Within DFT (PBEsol), HgGaAlO4 (R3m, No. 160) is found to have a ΔHf of -1.73 eV atom⁻¹.
Within DFT (PBEsol), thortveitite-type YPS is found to have a V/N of 13.0 A^3/atom. When it is measured, the volume is 12.91 Å³/atom (100 K, diffraction).
Zn3CdS2SeTe (Cm) was studied in r2SCAN meta-GGA, where its mass density equals 5.026 g/cm³, its average nearest-neighbor distance equals 2.427 Å, its a-axis length equals 13.39 Å, its lattice constant b equals 8.122 Å, its c-axis lattice parameter equals 9.706 Å and its lattice angle β of the conventional cell equals 133.5 degrees.
Within DFT (PBE), a neutral Mo vacancy in WMoN2 (P3m1) (36-atom cell, from the pure elements) (remark: doubtful: it includes the strain energy of another functional's geometry) is found to have an E_form of 1.37 eV.
In5GaP5Sb (P3m1, No. 156) was studied in PBE+D3, where its ΔHf equals -0.20 eV atom⁻¹.
Within PET-OMat-S (machine-learned potential), Mg3ZnO4 (11-20) (R-3m, No. 166) (4.5 Å thick film) is found to have a surface energy of 2.03 J m-2.
fluorite-type PtAl2 (Fm-3m) was studied in DFT (PBEsol), where its V/N equals 17.1 A^3/atom. Experiment gives it a volume of 17.20 Å³/atom (diffraction).
Sc2AlN3 (Cmcm, No. 63) was studied in DFT (PBE) (remark: doubtful: it includes the strain energy of another functional's geometry), where its ΔHf equals -1.55 eV atom⁻¹.